First-principles data

Formula & Space group & Case & Theory & Remark & Result & experimental value \\
\hline
Sr4SeS2Te & Pmmm & - & r2SCAN & - & harmonic average of the effective mass of holes over crystal directions 0.475 m0 & - \\
LaAgZnAl2 & Imm2 & - & HSE12s+SOC & - & density of states N(E) averaged over approximately E_F ± 0.2 eV 0.388 states/eV per atom & - \\
KLaTi2O6 & C2/m & uniaxial ε_[010] = +2%, ε_⊥ = 0 & r2SCAN & - & calculated energy gap 3.97 eV & - \\
rock-salt TiN & Fm-3m & -2% biaxial strain in the (111) plane & PET-MAD-S 1.6 (machine-learned potential) & without LO-TO splitting & highest Γ-point phonon frequency 560 cm^-1 & - \\
cubic CdO2 & Pa-3 & -3.6% biaxial strain in the (110) plane & PET-OMAD-S (machine-learned potential) & - & E(ε) − E(0) 15.78 meV atom⁻¹; direction-averaged in-plane stress σ_ip (positive for tension) -5.629 GPa & - \\
Hg2Zn3S3Te2 & R3m & - & r2SCAN & - & lowest zone-center optical phonon frequency (negative if imaginary) 16.89 cm^-1 & - \\
MnFePt4Ni4 & P2/m & - & LDA & not the ground state & magnetic moment 0.84 μ_B/atom & - \\
GdTeCl & P4/nmm & - & HSE06 & - & E_form -1.97 eV/atom & - \\
GaAlBiSb & Cc & - & PBEsol & - & V/N 30.3 Å³ per atom & - \\
Ge7S3Se4 & R3m & - & PBEsol & - & incompressibility 50 GPa & - \\
Zr3GeO8 & I-42m & - & r2SCAN & - & V/N 11.0 Å³ per atom & volume = 10.91 Å³/atom (diffraction) \\
Hf2B & R3m & - & vdW-DF2 & - & V/N 16.9 Å³ per atom & - \\
CaInVF6 & P312 & -1.5% uniaxial strain along [0001] & HSEsol & without LO-TO splitting & highest Γ-point phonon frequency 517 cm^-1 & - \\
Zn2Cd3In2S8 & F222 & - & PET-OMAD-S (machine-learned potential) & - & G_VRH 20.02 GPa; E_VRH 52.89 GPa; maximum phonon frequency at Γ (simulation cell) 320.0 cm^-1; energy of mixing ΔE_mix (reference states: Zn5In2S8 and Cd5In2S8, both in space group I-4m2) 6.281 meV atom⁻¹; VRH Poisson's ratio 0.321; longitudinal wave velocity of the polycrystalline aggregate 4.106 km/s & - \\
gamma-InSe & R3m & +3% uniaxial strain along [1-100] & PET-OMAD-S+D3(BJ) (machine-learned potential) & - & V/N 27.6 Å³ per atom & - \\
Ti5Mo & Cmmm & - & HSE06 & without LO-TO splitting & highest Γ-point phonon frequency 281 cm^-1 & - \\
Ga3In2N4Sb & Imm2 & - & PET-MAD-S 1.6 (machine-learned potential) & - & V/N 16.9 Å³ per atom & - \\
CdHg2Zn2S5 & R3m & - & HSE06 & - & calculated energy gap 1.49 eV & - \\
ZnAs & Pbca & at 4 GPa & HLE17 & doubtful & calculated minimum direct energy gap 1.182 eV & - \\
AlZn3 & Pm-3m & on the lattice of AlPd3 & HISS & - & lowest zone-center optical phonon frequency (negative if imaginary) 128.1 cm^-1 & - \\
Ge5Si3 & Cm & (010) biaxial strain, ε = +2% & PBEsol & - & E(ε) − E(0) 9.363 meV atom⁻¹; direction-averaged in-plane stress σ_ip (positive for tension) 3.375 GPa & - \\
SrRh3Zn2 & P6/mmm & - & HSE06 & - & density of states N(E) averaged over approximately E_F ± 0.2 eV 0.458 states/eV per atom & - \\
Tl2AlH5 & P4/mmm & - & HLE16 & - & calculated energy gap 1.87 eV & - \\
MgCuPdZn & F-43m & - & MACE-MPA-0 (machine-learned potential) & - & V/N 14.8 Å³ per atom & - \\